Calculated properties

TASK predicts that orthorhombic Ga₃N₈Y₅ (space group C222) (on the lattice of Sc5Ga3N8) has a strong-absorption onset (α = 10 μm⁻¹) of 3.193 eV, a reflectance at 589 nm of 22.87 %, a n(589 nm) of 2.820, an extinction coefficient at 589 nm of 0.179, a n(193 nm) of 2.550 and an extinction coefficient at 193 nm of 1.111.

HLE16 predicts that tetragonal Br₄Cl₂Cs₂S (space group I4/mmm) (remark: doubtful) has a directional harmonic mean hole mass ⟨1/mh*⟩⁻¹ of 2.006 m0.

TPSS predicts that tetragonal CaNRh (space group P4₂/mmc) has a mean atomic volume of 16.3 Å³ per atom.

HSE03 predicts that trigonal Hf₂Se₃Te₃W (space group P3m1) has a near-Fermi-level density of states (DOS, window half-width ≈ 0.2 eV) of 0.178 states/eV per atom.

evGW0@r2SCAN gives trigonal ordered PbSe₀.₅Te₀.₅ (space group P3m1) a theoretical electronic band gap of 1.48 eV. Experimentally, PbSe0.5Te0.5 (alloy, Fm-3m) has a band gap of 0.3 eV (300 K, optical gap).

GGA-PBEsol gives orthorhombic F₈SbTl (space group Amm2) a strong-absorption onset (α = 10 μm⁻¹) of 3.804 eV, a reflectance at 589 nm of 9.658 %, a n(589 nm) of 1.890, an extinction coefficient at 589 nm of 0.126, a n(193 nm) of 1.258 and an extinction coefficient at 193 nm of 0.570.

PET-OMat-S (machine-learned potential) gives cubic BiNSc₃ (space group Pm3̄m) an incompressibility of 92 GPa.

PET-MAD-S 1.6 (machine-learned potential) predicts that orthorhombic PdSiZr (space group Pnma) (+4.5% biaxial strain in the (001) plane, other dimensions held) has a strain energy per atom of 67.54 meV/atom and an average in-plane normal stress (+ tensile, − compressive) of 13.57 GPa.

HSE gives 21H-silicon carbide (-2% biaxial strain in the (0001) plane) an electron effective mass of 0.49 m0. In the lab, unstrained SiC (phase not stated) shows an electron mass of 0.6 m_e (mean value).

r2SCAN+D3(BJ) gives orthorhombic CS₂ (carbon disulfide) (space group Pbcn) (at 1.5 GPa) a mass density of 1.857 g/cm³, an average distance from each atom to its closest neighbor of 1.549 angstrom and a min. NN distance for C of 1.549 angstrom. In experiments on CS2 (phase not stated) at ambient pressure, the density is 1.5539 g/cm³ (157.5 K).

r²SCAN gives tetragonal Pd₅Si₂Y₂ (space group P4/mmm) an E_form of -0.99 eV/atom.

r²SCAN predicts that TiFe2Ge (space group Fm-3m) (on the lattice of HfFe2Ge) (remark: doubtful: the run may have ended in a false, metastable or unconverged electronic or spin state) has a theoretical electronic band gap of 0.00 eV.

HSE gives tetragonal Al₂HgPo₄ (space group I4̄) a theoretical electronic band gap of 0.87 eV.

PET-MAD-S 1.6 (machine-learned potential) gives cubic K₂SnF₆ (potassium hexafluorostannate) (space group Fm3̄m) an E_form of -2.96 eV/atom.

SG4 gives triclinic C₁₄H₄O₁₂ (space group P1̄) a theoretical electronic band gap of 1.80 eV.

MS-PBEl gives Pd3Ge (space group P63/mmc) a theoretical electronic band gap of 0.00 eV.